crystal & symmetry & case & method & result & measured \\
\hline
TlLuO2 & R-3m & - & HSE06 & calculated smallest direct gap 2.15 eV & - \\
Zr6OsPb2 & Cmcm & - & r2SCAN & maximum atomic magnetic moment μ_max 0.27 Bohr magnetons; magnetization 0.00 T; absolute value of the spin polarization at EF 0.0 %; energetic preference for ferromagnetism over the lowest-lying alternative ordering -6 meV per magnetic atom & - \\
Sn3Nb2Zr3B & P6_3/mcm & - & r2SCAN & magnetic moment 0.00 μ_B/atom & - \\
GaIrMo & F-43m & - & vdW-DF-cx & V/N 17.0 Å³/atom & - \\
Bi2SrLi4 & P6_3/mmc & temperature: 600, bands: hse06 & Boltzmann transport with scattering in proportion to the density of states (r2SCAN's bands fitted to HSE06's, with spin-orbit coupling) & thermoelectric power of the undoped compound at 600 K, with relaxation time inversely proportional to the density of states 262 uV/K & - \\
Hf2CS MAX phase & - & - & r2SCAN & r2SCAN resistivity of a square wire of width 8 nm at room temperature 36.4 micro-ohm cm & - \\
Tl2BeF4 (thallium fluoroberyllate) & P3 & - & vdW-DF-cx & V/N 17.9 Å³/atom & Tl2BeF4 (Pnma): volume = 16.41 Å³/atom (2 K, diffraction) \\
3R-zinc indium sulfide & - & - & r2SCAN+rVV10 & V/N 22.7 Å³/atom & volume = 22.65 Å³/atom (diffraction) \\
BiO(IO3) & P21 & - & HSE06 & calculated smallest direct gap 4.36 eV & - \\
ThBa2PoO6 & P2_1/c & - & r2SCAN & V/N 17.6 Å³/atom & - \\
TlLi6Te & R-3m & - & r2SCAN & V/N 19.5 Å³/atom & - \\
Li8BaCd & C2/m & - & r2SCAN+rVV10 & V/N 24.8 Å³/atom & - \\